Task: estimate the HSE06@PBE result for trigonal ordered Ga₀.₇₅Al₀.₂₅N (P3m1, #156).
Answer: calculated band gap 3.4 eV
Measurements on Ga0.75Al0.25N (alloy, amorphous) find an optical gap of 4.1 eV (film, from transmission cutoff near 300 nm, UV-visible transmission).

Q: What does DFT-HSE06 give for trigonal LaYO₃ (P3m1, #156) (+1.5% uniaxial deformation along [0001])?
A: The calculated band gap is 5.6 eV.

Q: What does PW91 give for monoclinic ordered In₀.₇₅Ga₀.₂₅Bi (Cm, #8)?
A: The calculated band gap is 0.0 eV.

Task: estimate the HSE06@PBE result for cubic Ca₂ZrSnO₆ (Fm-3m, #225).
Answer: calculated band gap 5.4 eV

Task: estimate the HSE06@PBE result for ferroelectric LiNbO₃ (R3c, #161) (-1% uniaxial deformation along [11-20]).
Answer: calculated band gap 5.4 eV
When unstrained LiNbO3 (R3c) is measured, the optical gap is 3.78 eV (single crystal, indirect, non-reduced crystal, optical absorption).

Q: What does DFT-PBEsol give for tetragonal Na₅CoSO₂ (P4/mmm, #123)?
A: The calculated band gap is 0.4 eV.

Q: What does DFT-r2SCAN give for monoclinic Y₃Sc₂GaN₆ (Cm, #8)?
A: The calculated band gap is 0.8 eV.

Task: estimate the DFT-PBE result for orthorhombic TaMo₅ (Cmmm, #65).
Answer: calculated band gap 0.0 eV

Task: estimate the DFT-PBEsol result for Li2AuZnCd4 (R3m).
Answer: calculated band gap 0.0 eV

Task: estimate the HSEsol result for trigonal ordered In₀.₅Ga₀.₅Se (P-3m1, #164) (-2.4% (0001) biaxial strain).
Answer: calculated band gap 1.6 eV

Q: What does HSE06@PBE give for tetragonal KAgO (I4/mmm, #139) ([110], [001] shear strain component = +4.5%)?
A: The calculated band gap is 3.0 eV.

Q: What does PBE+rVV10L give for trigonal ordered In₀.₅Ga₀.₅P₀.₅As₀.₅ (P3m1, #156)?
A: The calculated band gap is 0.0 eV.

Task: estimate the BLYP+D4 result for cubic LaAlO3 (Pm-3m) (+2.25% biaxial strain in the (001) plane, other dimensions held).
Answer: calculated band gap 3.4 eV
When unstrained LaAlO3 (R-3c) is measured, the band gap is 5.6 eV (single crystal, optical measurement).

Task: estimate the DFT-PBE result for a two-dimensional structure of ordered Zn₀.₅Hg₀.₅Br₂.
Answer: calculated band gap 2.2 eV

Q: What does WC give for 3C-AlN?
A: The calculated band gap is 3.2 eV.
As measured, AlN (F-43m) has a band gap of 5.34 eV (zinc blende, indirect).

Q: What does LAK give for trigonal ordered In₀.₅Al₀.₅N (P3m1, #156) (+1% biaxial (0001) strain at constant perpendicular cell length)?
A: The calculated band gap is 1.6 eV.
In experiments on In0.5Al0.5N (alloy, wurtzite, P63mc), the optical gap is 2.56 eV (film, sputtered on sapphire, degenerate n-type 10^20-10^21 cm-3, Burstein-Moss shifted).

Q: What does PW91 give for monoclinic Au₂CoSn (C2/m, #12) (at 0.5 GPa)?
A: The calculated band gap is 0.0 eV.

Q: What does DFT-HSE06 give for Cu2PbGeS4 (I-4) (+1.2% biaxial strain in the (001) plane)?
A: The calculated band gap is 1.4 eV.
Measurements on unstrained Cu2PbGeS4 (trigonal) find a band gap of 1.55 eV.

Q: What does DFT-PBE give for orthorhombic CaZrPb₂Si₂ (Imm2, #44)?
A: The calculated band gap is 0.0 eV.

Task: estimate the DFT (LDA) result for trigonal In₂Al₄As₄BiP (P3m1, #156) (at 3 GPa).
Answer: calculated band gap 0.0 eV

Task: estimate the HSE06@PBE result for rhombohedral Cd₃S₂Se (R3, #146).
Answer: calculated band gap 1.7 eV

Q: What does DFT-r2SCAN give for tetragonal Ba₂ZrSnO₆ (P4/mmm, #123) (with the lattice vectors of Pb₂ZrSnO₆)?
A: The calculated band gap is 4.0 eV.
When unstrained BaZr0.5Sn0.5O3 (alloy, Pm-3m) is measured, the band gap is 4.2 eV (UV-vis diffuse reflectance at room temperature).

Q: What does DFT-PBEsol give for SiO2 (Cmcm) (-0.5% biaxial strain in the (100) plane)?
A: The calculated band gap is 5.5 eV.
When unstrained SiO2 (α-quartz, P3121) is measured, the band gap is 8.9 eV.

Q: What does PBE+D3(BJ) give for ScB5N6 (P-6m2) (on the lattice of AlB5N6)?
A: The calculated band gap is 0.0 eV.

Q: What does HSE03 give for trigonal AlBP₂ (P3m1, #156)?
A: The calculated band gap is 1.0 eV.

Q: What does DFT (LDA) give for AgBiO2 (P4mm) (remark: doubtful: the gap is so narrow that the bands may be crossed or inverted)?
A: The calculated band gap is 0.1 eV.

Task: estimate the HSE06@PBE result for triclinic PbGeSeS₃ (P1, #1) (with the lattice vectors of SnGeSeS₃).
Answer: calculated band gap 1.4 eV

Task: estimate the DFT-PBEsol result for orthorhombic Ba₂LaCu₂TlO₇ (Pmm2, #25) (+1% axial strain along [001] at fixed cross-section).
Answer: calculated band gap 0.0 eV

Task: estimate the DFT-PBEsol result for triclinic K₄PbO₄ (P-1, #2) (at 0.5 GPa).
Answer: calculated band gap 1.8 eV

Q: What does PBE0@PBE give for AsI3 (R-3) (+2% uniaxial strain along [1-100])?
A: The calculated band gap is 3.5 eV.
In experiments on unstrained AsI3 (R-3), the band gap is 2.54 eV (single crystal, linear extrapolation to 0 K).

Q: What does PBE0 give for Ga2CS (P3m1)?
A: The calculated band gap is 2.8 eV.

Task: estimate the TPSS result for KC (F-43m).
Answer: calculated band gap 0.0 eV